Computed values

With optPBE-vdW, we obtain for tetragonal MgIn2Se4 (I-4) a bulk modulus B_0 of 28 GPa.
Calculations on rhombohedral LaNbP2 (R-3m) with PBEsol yield a density of 6.103 g/cm³, a ⟨d_NN⟩ of 2.644 angstrom, an a-axis lattice constant of 3.795 angstrom, a lattice parameter c of 19.22 angstrom and a ⟨d_NN⟩ (Nb site, 6-fold coordination) of 2.566 angstrom.
With r2SCAN, we obtain for cubic BaSrCrSnO6 (F-43m) (-1.5% (001) biaxial strain) a D(E) averaged from about 0.2 eV below to about 0.2 eV above E_F of 0.154 states/eV per atom, a spin polarisation in the vicinity of the Fermi level of 100 %, a maximum site-projected spin moment of 1.960 μ_B, a strain energy of 0.410 meV per atom and an avg. in-plane stress (+ = tension) of -3.905 GPa.
In the lab, TiAlCo2 (Fm-3m) shows an ordered moment of 0.35 μB (for Co). With LAK, we obtain for tetragonal TiAlCo2 (P4/mmm) (remark: doubtful) a D(E) averaged from about 0.2 eV below to about 0.2 eV above E_F of 0.265 states/eV per atom, a mean Fermi speed of 4.480 10⁵ m/s, a spin polarisation in the vicinity of the Fermi level of 96.80 % and a maximum site-projected spin moment of 1.013 μ_B.
With r2SCAN, we obtain for AuGaS2 (I-42d) (remark: without LO-TO splitting) a highest-frequency Γ mode without LO–TO splitting of 364 cm⁻¹.
Calculations on CaY2O4 (Fd-3m) with PBEsol yield a G_H of 48.61 GPa, an E_Hill of 128.5 GPa, a C11 of 165.9 GPa, a C12 of 97.05 GPa and a C44 of 61.25 GPa.
Calculations on tetragonal TiNiZn4Cd2 (P4/mmm) with PBEsol yield a density of 8.151 g/cm³, a ⟨d_NN⟩ of 2.664 angstrom, an a-axis lattice constant of 5.878 angstrom, a lattice parameter c of 3.496 angstrom and a ⟨d_NN⟩ (Ti site, 12-fold coordination) of 2.863 angstrom.
Calculations on tetragonal TaMoCo (I4mm) with EAM (force field) (remark: doubtful: it relaxed to a cell whose proportions differ from the given one's by over 8%) yield a lowest optical phonon frequency at Γ (imaginary shown as negative) of 142.9 cm⁻¹.
Calculations on GeSb2Se2Te2 (R-3m) (at 0.5 GPa) with r2SCAN yield a theoretical band gap of 0.0 eV.
Calculations on cubic CsMnCl3 with PBEsol+U yield a maximum site-projected spin moment of 4.624 μ_B.
With r2SCAN+rVV10, we obtain for orthorhombic CrSiO3 (Pmma) (remark: not the ground state; doubtful) a directionally averaged hole effective mass (harmonic mean) of 2.498 m_0.
With PET-OMAD-S (machine-learned potential), we obtain for orthorhombic CuCoSnSe4 (Imma) (+2% (001) biaxial strain) a mean atomic volume of 21 Å³ per atom.
With rSCAN, we obtain for orthorhombic Ga2B2NAs3 (Amm2) a D(E) averaged from about 0.2 eV below to about 0.2 eV above E_F of 0.098 states/eV per atom.
With r2SCAN, we obtain for orthorhombic VW2Si6 (Immm) (+1.6% [100] uniaxial strain, lateral dimensions fixed) a theoretical band gap of 0.0 eV.
With PBEsol, we obtain for rhombohedral ScRh4In3 (R-3m) (remark: doubtful: the average over energy may be far from the value at the Fermi level itself, and can even change the other way) a D(E) averaged from about 0.2 eV below to about 0.2 eV above E_F of 0.517 states/eV per atom.
With r2SCAN, we obtain for CdI2-type SiS2 an effective mass of electrons of 0.38 m_0.
Calculations on tetragonal LaNiGeN (P4/nmm) with optB88-vdW yield a D(E) averaged from about 0.2 eV below to about 0.2 eV above E_F of 0.505 states/eV per atom.
Calculations on hexagonal TiNiGe (P-6m2) (in the unit cell of TiIrGe) with r2SCAN yield a ⟨d_NN⟩ of 2.585 angstrom and a ⟨d_NN⟩ (Ni site, 3-fold coordination) of 2.456 angstrom.
Calculations on Np2Pt2Sn (P4/mbm) with PBEsol+SOC yield a magnetization M of 1.2 Bohr magnetons per atom.
With PBEsol, we obtain for tetragonal Sn2Ge2SSe3 (I4/mmm) (remark: without LO-TO splitting) a highest-frequency Γ mode without LO–TO splitting of 153 cm⁻¹.
Calculations on KBiZr2O6 (R3) with HSE12s yield a mean atomic volume of 14 Å³ per atom.
Calculations on orthorhombic TiAu3 (Pmmn) with PET-OMat-S (machine-learned potential) (remark: without LO-TO splitting) yield a highest-frequency Γ mode without LO–TO splitting of 212 cm⁻¹.
Calculations on monoclinic Pd3Cu7 (C2/m) with PBEsol yield a Debye temperature derived from elastic moduli of 339.9 K.
With PET-OMat-S (machine-learned potential), we obtain for orthorhombic Ta3N5 (under uniaxial strain of -1.5% in the [001] direction) a strain energy of 2.948 meV per atom and a uniaxial stress (tension positive) of -4.843 GPa.
Calculations on orthorhombic Ba2SnAsBi (Cmc21) with r2SCAN (remark: doubtful: the gap is so narrow that the bands may be crossed or inverted) yield a theoretical minimum direct energy gap of 0.226 eV.
Calculations on orthorhombic Hf7ZrC2N2 (Pmm2) with BEEF-vdW yield a D(E) averaged from about 0.4 eV below to about 0.4 eV above E_F of 0.509 states/eV per atom.
With MACE-MPA-0 (machine-learned potential), we obtain for monoclinic BaSrZr3O8 (Cm) (remark: without LO-TO splitting) a highest-frequency Γ mode without LO–TO splitting of 598 cm⁻¹.
Calculations on tetragonal HgSn2Se3 (I4/mmm) with PET-OMat-S (machine-learned potential) yield a bulk modulus B_0 of 45 GPa.
Calculations on tetragonal TiAg2Al5 (I4/mmm) with r2SCAN+rVV10 yield a mean atomic volume of 16 Å³ per atom.
With r2SCAN, we obtain for tetragonal MnRh2In (P4/mmm) (+1% (001) biaxial strain) an a-axis lattice constant of 3.162 angstrom, a lattice parameter c of 6.164 angstrom, a density of 10.12 g/cm³, a ⟨d_NN⟩ of 2.698 angstrom, a shortest In–X distance (X in the first shell) of 2.752 angstrom and a longest In–X distance (X = first-shell neighbor) of 3.162 angstrom.
Experimentally, AuCl3 (P21/c) has a = 6.57, b = 11.04, c = 6.44 Å (X-ray cell quoted from Acta Cryst. 11, on the paper's own axes). Calculations on monoclinic AuCl3 (P21/c) (+2.25% (001) biaxial strain) with r2SCAN+D3(BJ) (remark: doubtful: two programs disagree under rev-vdW-DF2) yield a b-axis lattice constant of 11.18 angstrom.
Calculations on orthorhombic LaTaN2O (Fmmm) (relaxed from Fmmm) with r2SCAN yield a median of the optical transition energies of 4.580 eV.